Simulation summary

Q: What does MACE-MPA-0 (machine-learned potential) give for cubic GdTiO3 (Pm-3m, cubic)?
A: The frequency of the lowest Γ-point optical mode (negative values denote imaginary frequencies) is -95.75 cm^-1.

Task: estimate the rev-vdW-DF2 result for cubic InSn (Pm-3m, cubic).
Answer: N(E) within ~0.2 eV of EF 0.551 states/eV per atom and mean Fermi velocity ⟨vF⟩ 12.52 10⁵ m/s

Task: estimate the rVV10 result for trigonal ordered Hf0.6Zr0.4S0.6Se1.4 (P3m1, trigonal) (+1.5% biaxial strain in the (0001) plane, other dimensions held).
Answer: calculated minimum direct energy gap 1.005 eV

As measured, unstrained Al4Zr2C5 (R3m) has a volume of 11.86 Å³/atom (diffraction).
Q: What does PET-MAD-S 1.6 (machine-learned potential) give for rhombohedral Al4Zr2C5 (R-3m, rhombohedral) (-1.5% biaxial strain in the (0001) plane)?
A: The volume is 12 A^3/atom.

Task: estimate the HSEsol result for trigonal ordered WSe0.5Te1.5 (P-3m1, trigonal) (P-3m1 order with 5% unlike pairs).
Answer: calculated E_gap 0.7 eV

Experimentally, InP (F-43m) has a bulk modulus of 71 GPa (cubic).
Task: estimate the RPBE result for indium monophosphide (InP).
Answer: bulk modulus B 54 GPa

Task: estimate the PET-MAD-S 1.6 (machine-learned potential) result for tetragonal RbWN2F (P4/mmm, tetragonal).
Answer: E_f -0.9 eV per atom

Q: What does DFT-PBE give for Ba2HfZrO6 (Fm-3m) (-1.5% uniaxial strain along [110])?
A: The volume is 15 A^3/atom.

Q: What does DFT-r2SCAN give for monoclinic ordered Sn0.5GeSi1.5N4 (C2, monoclinic)?
A: The electron effective mass is 0.31 m_0.

Task: estimate the MACE-MPA-0 (machine-learned potential) result for tetragonal Ba3ZrHf2O9 (P4/mmm, tetragonal) (remark: without LO-TO splitting).
Answer: highest-frequency Γ mode without LO–TO splitting 736 cm^-1

As measured, GaP (wurtzite, P63mc) has a band gap of 2.13 eV (nanostructure, 4 K).
Q: What does GW (G0W0 from PBEsol) give for 2H-gallium monophosphide (+1.2% uniaxial strain along [11-20])?
A: The calculated minimum direct energy gap is 1.859 eV.

Experimentally, unstrained In2O3 (R-3c) has a volume of 12.61 Å³/atom (diffraction).
Q: What does MACE-MPA-0 (machine-learned potential) give for trigonal diindium trioxide (In2O3) (P3_121, trigonal) (+1% biaxial strain in the (11-20) plane)?
A: The volume is 13 A^3/atom.